DFT results

Within SCAN, SrMgAg2Ga2 [P-3m1] is found to have a density of states within about 0.2 eV of the Fermi level of 0.368 states/eV per atom.

Within DFT-PBEsol, C1 Mg1 Mo1 Nb1 [P$\bar{3}$m1] (lattice parameters set to NbMoInC values) is found to have a density of states within about 0.2 eV of the Fermi level of 0.634 states/eV per atom.

In3 Se1 [Imm2] was studied in HSEsol, where its density of states within about 0.2 eV of the Fermi level equals 0.266 states/eV per atom and its mean Fermi velocity equals 9.964 10⁵ m/s.

Within DFT-r2SCAN, Al3 Ni4 W1 [I4/mmm] (+2% uniaxial deformation along [001], cell otherwise fixed) is found to have a density of states within about 0.2 eV of the Fermi level of 0.525 states/eV per atom, an energy relative to the unstrained cell of 3.948 meV/atom and a uniaxial stress, positive in tension of 4.934 GPa.

In2 Ni1 Yb1 [Cmcm] (-3% uniaxial deformation along [010]) was studied in DFT-PBEsol, where its density of states within about 0.2 eV of the Fermi level equals 2.048 states/eV per atom, its energy relative to the unstrained cell equals 4.392 meV/atom and its uniaxial stress, positive in tension equals -2.585 GPa.

Within MS0, TiCo2Al2 [R3m] (-1% uniaxial strain along [0001]) is found to have a density of states within about 0.2 eV of the Fermi level of 0.697 states/eV per atom, a spin polarisation near the Fermi level of -8.21 % and a largest spin moment on one atom of 1.454 μB.

Within LDA (VWN), Pd2 Pt6 Si1 [Immm] is found to have a density of states within about 0.2 eV of the Fermi level of 1.054 states/eV per atom.

Measurements on unstrained FePd3 (Pm-3m) find an ordered moment of 3 μB (for Fe, neutron diffraction). L12 FePd3 [Pm-3m] (-2.4% uniaxial strain along [110]) was studied in HISS (remark: doubtful: the cells may be in different spin or electronic states, so their differences needn't come from the stated change), where its density of states within about 0.2 eV of the Fermi level equals 0.410 states/eV per atom, its spin polarisation near the Fermi level equals -52.48 %, its largest spin moment on one atom equals 3.640 μB, its energy relative to the unstrained cell equals -58.55 meV/atom and its uniaxial stress, positive in tension equals -4.245 GPa.